Within HSE06, SrCr2C2 (I4/mmm) (+0.5% biaxial strain in the (001) plane) (remark: without LO-TO splitting) is found to have an ω_max(Γ) of 577 cm⁻¹.
SrBiAsO₆ (P312) was studied in BEEF-vdW, where its volume equals 15 A^3/atom.
Within r2SCAN+D3(BJ), Ag₂H₆N₂IBr (Pm) is found to have an average electron effective mass of 0.38 m_0.
Ga₂O₃ (Pnnm) was studied in GLLB-SC, where its calculated energy gap equals 4.0 eV. Experiment gives Ga2O3 (monoclinic beta, C2/m) a band gap of 4.56 eV (ceramic, UV-vis absorption).
Within PBEsol, Mg₃Cd₃SeTe₅ (P3m1) is found to have a bulk modulus B of 40 GPa.
Within HSE06, V₂MoCo₉ (P3̄m1) is found to have a polycrystalline transverse sound velocity of 4.324 km s⁻¹ and an elastic-constant Debye temperature TD of 651.0 K.
PbGeSnSSe₂ (Amm2) was studied in rev-vdW-DF2, where its E_form equals -0.4 eV per atom.
CuAl₂AsS₂ (I4̄m2) was studied in PET-OMat-S (machine-learned potential), where its elastic stiffness coefficient c44 equals 47.11 GPa, its Poisson's ratio (Hill) equals 0.292, its aggregate compressional wave velocity VP equals 5.913 km s⁻¹, its polycrystalline transverse sound velocity equals 3.203 km s⁻¹ and its elastic-constant Debye temperature TD equals 390.6 K.
Within LDA, TlIn3H4S4 (P1) (remark: doubtful: it includes the strain energy of another functional's geometry) is found to have an E_form of -0.3 eV per atom.
Within LDA, Rh₈PdPt (P4/m) is found to have an E_form of 0.0 eV per atom.
Within EAM (force field), Mo₅CuAl₂ (P4̄m2) is found to have a volume of 16 A^3/atom.
ordered Ga₀.₅Al₀.₅BP₂ (Amm2) was studied in OFR2, where its E_form equals -0.3 eV per atom.
Within HISS, L12 MnNi₃ (Pm3̄m) (uniaxial strain ε = +2% along [001]) is found to have a volume of 12 A^3/atom. As measured, unstrained MnNi3 (Pm-3m) has a volume of 11.60 Å³/atom (diffraction).
Within SevenNet-l3i5 (machine-learned potential), V₂Pt₃Zn (P4/mmm) (uniaxial strain ε = +0.75% along [001]) is found to have a volume of 14 A^3/atom.
Hf3V3C5N (P4/mmm) was studied in r2SCAN+D3(BJ), where its E_form equals -0.8 eV per atom.
Within r2SCAN, WTi₂TaC₄ (R3m) is found to have a volume of 10 A^3/atom.